formula  symmetry  case  theory  remark  result  experimental value
tetragonal FeAu$_8$  I4/mmm  -  r2SCAN + spin-orbit coupling  -  orbital magnetic moment of iron with spins along [0 0.54 1] 0.006 Bohr magnetons; orbital magnetic moment of iron with spins along [0 −0.38 1] -0.006 Bohr magnetons  -
cubic Ra$_2$YIrO$_6$  Fm$\bar{3}$m  -  r²SCAN  -  spin stiffness D 448 meV Å²; exchange stiffness 2.4 pJ/m  -
hcp Tm  P63/mmc  -  PBE0  -  mean atomic volume 31.2 Å^3/atom  volume 30.10 Å³/atom (diffraction)
Aurivillius-phase Bi$_2$W$_2$O$_9$  Pbcn  conduction electrons  r2SCAN + spin-orbit coupling  -  thermoelectric power at 600 K and a carrier density of 1e+18 cm⁻³ -646 μV/K; thermoelectric power at 600 K and a carrier density of 1e+19 cm⁻³ -448 μV/K; thermoelectric power at 600 K and a carrier density of 1e+20 cm⁻³ -252 μV/K; thermoelectric power at 600 K and a carrier density of 1e+21 cm⁻³ -94 μV/K  -
rhombohedral FeCo$_6$  R$\bar{3}$m  -  r2SCAN + spin-orbit coupling  -  MAE per unit volume -0.056 MJ/m³; E$_{MAE}$ -0.0039 meV per magnetic atom  -
monoclinic Tb$_3$ONSe$_2$  C2/m  Se on the N site, in the growth regime where the defect forms most readily  r2SCAN with HSE06 band edges  further charges may be stable  defect formation energy at the valence band maximum (q = +1) -1.08 eV; defect formation energy at the valence band maximum (q = 0) 1.79 eV  -
RuOF2  Pca21  -  r2SCAN + spin-orbit coupling  -  orbital moment of Ru for c-axis magnetisation 0.023 Bohr magnetons; Ru orbital moment for magnetization along the a axis 0.028 Bohr magnetons  -
orthorhombic TiFe$_2$B$_4$  Immm  -  r2SCAN + spin-orbit coupling  -  orbital moment μ$_L$ of Ti for b-axis magnetisation 0.012 Bohr magnetons; orbital moment μ$_L$ of Fe for b-axis magnetisation 0.049 Bohr magnetons; Fe orbital moment for magnetization along the a axis 0.035 Bohr magnetons  -
CaScPt2Ga  I-4m2  -  r²SCAN  -  EFG tensor eigenvalue V$_{zz}$ for Pt -32.5 ×10²¹ V/m²; (V$_{xx}$ − V$_{yy}$)/V$_{zz}$ at the Pt site 0.87  -
tetragonal Sr$_2$IrPd$_3$Ga$_4$  P$\bar{4}$m2  -  r²SCAN  -  modulus of the iridium nuclear quadrupole coupling e²Qq/h 237 MHz; position of the highest-frequency peak in the iridium NQR spectrum 118 MHz  -
orthorhombic Rb$_2$NiBr$_2$Cl$_2$  Cmmm  -  r2SCAN+U+rVV10 shifted to the HSE06 gap  -  index of refraction along a at a wavelength of 589 nm 1.79; refractive index n along [010] at λ = 589 nm 1.71; refractive index n$_c$ at 589 nm 1.61  -
tetragonal HfZr$_2$Ni$_4$Bi$_4$  I$\bar{4}$2m  -  GW (G₀W₀@r2SCAN)  -  theoretical bandgap energy 0.61 eV  -
Sr3In4Pb  Cmcm  electrons  r2SCAN + spin-orbit coupling  The undoped crystal's own electrons and holes change the coefficient by 10 μV/K or more up to 10²¹ per cm³ at 300 K, up to 10²¹ at 600 K and up to 10²¹ at 900 K, and the second set's often at heavier doping and lower temperature too. Those values, of which some even have their sign reversed, hang on the overlap, and on giving electrons and holes the same relaxation time. r2SCAN can close a real gap. HSE06 gives these bands no gap  thermoelectric power at 300 K and a carrier density of 1e+18 cm⁻³ 1 μV/K; thermoelectric power at 300 K and a carrier density of 1e+19 cm⁻³ 1 μV/K  -
orthorhombic LaYPtAu  Amm2  -  r²SCAN  -  (V$_{xx}$ − V$_{yy}$)/V$_{zz}$ at the La site 0.65  -
tetragonal hafnium oxide (001)/indium germanate (010) heterojunction  -  -  r2SCAN+rVV10 with HSE06 band edges  -  ΔE$_v$ (HfO$_2$ relative to In$_2$Ge$_2$O$_7$) -0.04 eV; ΔE$_c$ (HfO$_2$ relative to In$_2$Ge$_2$O$_7$) 2.39 eV  -
monoclinic La$_3$Au$_2$Ge$_2$  C2/m  Mössbauer signal from 197Au nuclei  r²SCAN  -  electric quadrupole splitting at the gold nucleus 3.87 mm/s; EFG tensor eigenvalue V$_{zz}$ for Au 35.7 ×10²¹ V/m²; (V$_{xx}$ − V$_{yy}$)/V$_{zz}$ at the Au site 0.36  -
cubic NiPt(CN)$_6$  Fm$\bar{3}$m  at 300 kelvin  r²SCAN  -  lattice thermal conductivity 8.8 W/(m K); phonon thermal conductivity of the isotopically pure crystal 8.9 W/(m K); polycrystalline lattice thermal conductivity (100 nm grain size) 6.4 W/(m K); lattice contribution to the thermal diffusivity 6.2 mm²/s; mode-heat-capacity-weighted average anharmonic linewidth as a percentage of frequency 1.2  -
orthorhombic K$_3$AuGe$_4$  Pmmn  Mössbauer signal from 197Au nuclei  r²SCAN  -  electric quadrupole splitting at the gold nucleus -4.97 mm/s; EFG tensor eigenvalue V$_{zz}$ for Au -46.7 ×10²¹ V/m²; (V$_{xx}$ − V$_{yy}$)/V$_{zz}$ at the Au site 0.12  -
FeRuIrGe  F-43m  -  r²SCAN  -  elastic shear modulus 89.5 GPa; E 239 GPa; elastic anisotropy (universal index) 0.17  -
I-42d CdGeAs2(101) on I-42d AgAlSe2(101), fit 2  -  -  r2SCAN+rVV10 with HSE06 band edges  this method missed its lab check  ΔE$_v$ (CdGeAs$_2$ relative to AgAlSe$_2$) 0.75 eV  -
Sc2IrSi  Amm2  -  r²SCAN  -  EFG tensor eigenvalue V$_{zz}$ for Ir -21.1 ×10²¹ V/m²; (V$_{xx}$ − V$_{yy}$)/V$_{zz}$ at the Ir site 0.76; modulus of the iridium nuclear quadrupole coupling e²Qq/h 417 MHz; position of the highest-frequency peak in the iridium NQR spectrum 228 MHz; EFG tensor eigenvalue V$_{zz}$ for Si 0.35 ×10²¹ V/m²; (V$_{xx}$ − V$_{yy}$)/V$_{zz}$ at the Si site 0.38  -
monoclinic Sr$_2$VN$_3$  C2/c  -  GW (G₀W₀@r2SCAN)  -  theoretical smallest direct band-gap energy E$_g$,dir 2.54 eV; theoretical E$_{gap}$ with SO coupling 2.54 eV; theoretical lowest direct energy gap with spin–orbit effects 2.54 eV  -
monoclinic Cs$_2$K$_2$Au$_2$O  C2/m  -  r²SCAN  -  EFG tensor eigenvalue V$_{zz}$ for Au 1.25 ×10²¹ V/m²; (V$_{xx}$ − V$_{yy}$)/V$_{zz}$ at the Au site 0.97; modulus of the gold nuclear quadrupole coupling e²Qq/h 16.5 MHz; position of the highest-frequency peak in the gold NQR spectrum 9.45 MHz  -
orthorhombic MnFeCoGa  Pmmm  -  r2SCAN + spin-orbit coupling  -  orbital moment of Mn for c-axis magnetisation 0.019 Bohr magnetons; orbital moment of Fe for c-axis magnetisation 0.059 Bohr magnetons; orbital moment of Ga for c-axis magnetisation 0.001 Bohr magnetons; Mn orbital moment for magnetization along the a axis 0.013 Bohr magnetons; Fe orbital moment for magnetization along the a axis 0.045 Bohr magnetons  -
beta-MnO2  P42/mnm  at 600 K  r2SCAN+U  -  wavenumber below which modes carry 90% of the heat in a polycrystal with 100 nm grains 370 1/cm  -
cubic Mn$_2$Ir$_6$B  Fm$\bar{3}$m  -  r²SCAN  -  modulus of the iridium nuclear quadrupole coupling e²Qq/h 262 MHz; position of the highest-frequency peak in the iridium NQR spectrum 131 MHz  -
trigonal YAlTeO$_6$  P$\bar{3}$1c  positive charge carriers (holes)  HSE06 + spin-orbit coupling  -  thermoelectric power at 900 K and a carrier density of 1e+18 cm⁻³ 888 μV/K; thermoelectric power at 900 K and a carrier density of 1e+19 cm⁻³ 689 μV/K; thermoelectric power at 900 K and a carrier density of 1e+20 cm⁻³ 491 μV/K; thermoelectric power at 900 K and a carrier density of 1e+21 cm⁻³ 294 μV/K  -
double perovskite Ba2ScTaO6  Fm-3m  W on Ta's site, in the growth that favours it most  r2SCAN with HSE06 band edges  further charges may be stable  ΔH$_f$ (E$_F$ = E$_{VBM}$ + E$_g$/2) -1.09 eV  -
niobium arsenide (001)/CuBSe$_2$(110) junction  -  -  r2SCAN+rVV10  -  interface dipole -0.05 eV  -
orthorhombic ZrMnAl  Imma  -  r²SCAN  -  energy above hull (E$_{hull}$) 26 meV/atom  -
tetragonal NiPt$_5$Bi  P4/mmm  -  r²SCAN  -  occupied Bi 6p band centre relative to E$_F$ -4.06 eV  -
orthorhombic TaNbPt  Fmm2  -  r²SCAN  -  EFG tensor eigenvalue V$_{zz}$ for Pt -6.67 ×10²¹ V/m²; (V$_{xx}$ − V$_{yy}$)/V$_{zz}$ at the Pt site 0.47  -